Simulation summary

Ta2NbP3 (Amm2), (010)-oriented surface, 6.6-Å-thick slab
functional: DFT (r2SCAN)
calculated energy band gap: 0.00 eV

GdYGe2 (Amm2), (010)-oriented surface, 4.3-Å-thick slab
functional: PBEsol+U
total magnetic moment per atom: 2.03 Bohr magnetons per atom

titanium monosilicide, film, in (010) orientation,, with a thickness of about 10 Å
functional: SCAN
mean density of states in a window of roughly ±0.2 eV centred on E_F: 0.620 states/eV per atom

ordered Ge0.8Si0.2 (C2/m), neutral Si on the Ge site (site 4 of 4), 30-atom simulation cell, Si-rich chemical potentials
functional: DFT (r2SCAN)
remark: doubtful: it includes the strain energy of another functional's geometry
E_f: 0.10 eV

PTaC2, Mg substituting for P (4-fold site) in a sheet, 1 in 8
functional: DFT (PBE)
mean density of states in a window of roughly ±0.4 eV centred on E_F: 0.283 states/eV per atom

BiSb3Te6, I substitutional on Te (site 3 of 6) in a sheet, 1/18 substitution
functional: PBE+D3(BJ)
remark: doubtful
work function Φ: 4.29 eV

MoSSe (Cm)
functional: r²SCAN+D3(BJ)
average interlayer spacing: 6.343 Å

rhombohedral diantimony triselenide (R-3m), neutral Sb vacancy, 35-atom simulation cell, Se-rich chemical potentials
functional: r²SCAN+D4
remark: doubtful: it includes the strain energy of another functional's geometry
E_f: 0.77 eV

NbMoS2Se2 (P-6m2), Sb substitutional on Nb, 1/4 substitution
functional: RPBE
remark: doubtful
mean density of states in a window of roughly ±0.4 eV centred on E_F: 0.275 states/eV per atom

SrCa3F8 (Pm-3m), O substituting for F, 6.25% O
functional: DFT (r2SCAN)
total magnetic moment per cell: 1 μB
largest local spin magnetic moment μ_spin: 0.728 μB

zinc metasilicate (C2/m), (100)-oriented surface, 11.8-Å-thick slab
functional: SevenNet-0 (machine-learned potential)
surface energy σ: 1.58 J/m²

Sn2Si3C2Ge3 (Cm), (010) surface, 3.8 Å film
functional: DFT (PBE)
electron affinity: 3.95 eV

rock-salt PbSe (Fm-3m)
functional: DFT (PBE)
K_0: 46 GPa
experiment: bulk modulus = 54.1 GPa

zirconium(III) nitride (P63/mmc), neutral N vacancy, cell size N_atoms = 36
functional: DFT (r2SCAN)
mean density of states in a window of roughly ±0.4 eV centred on E_F: 0.281 states/eV per atom

Pd4Se5S3 (R3)
functional: DFT (r2SCAN)
volume per atom: 19.2 Å3/atom

SnGeSb4Se8 (C2/m)
functional: rVV10
volume per atom: 27.6 Å3/atom

GeSi2N4 (Cc), neutral Ge vacancy, 28-atom cell
functional: DFT (PBE)
total magnetic moment per cell: 4 μB
largest local spin magnetic moment μ_spin: 0.610 μB

ordered GaSe0.25S0.75 (P3m1)
functional: PBE+D3(BJ)
calculated largest energy gap near the Fermi level: 1.336 eV
calculated occupied-unoccupied gap: 1.336 eV

aluminium, (001)-oriented surface, 8.0-Å-thick slab
functional: r²SCAN+D4
work function Φ: 4.35 eV
experiment: work function = 4.41 eV (fcc, (001) face)

ordered CsCl0.5Br0.5 (P4/mmm)
functional: PET-OMAD-S (machine-learned potential)
volume per atom: 43.8 Å3/atom

ZrTiO4 (Pmn21)
functional: MACE-MPA-0 (machine-learned potential)
volume per atom: 19.5 Å3/atom

Au2S3 (Fdd2)
functional: MACE-MPA-0 (machine-learned potential)
ΔE_f: 0.07 eV atom⁻¹

Sn3S4Se2 (Cm)
functional: PBE+D3(BJ)
calculated energy band gap: 0.87 eV

xenotime yttrium(III) phosphate, (110)-oriented surface, 7.3-Å-thick slab
functional: PBE0
calculated min. direct gap: 7.030 eV
experiment: bulk YPO4 (I41/amd): optical gap = 8.55 eV (powder, 7 K, exciton peak in VUV luminescence excitation spectrum)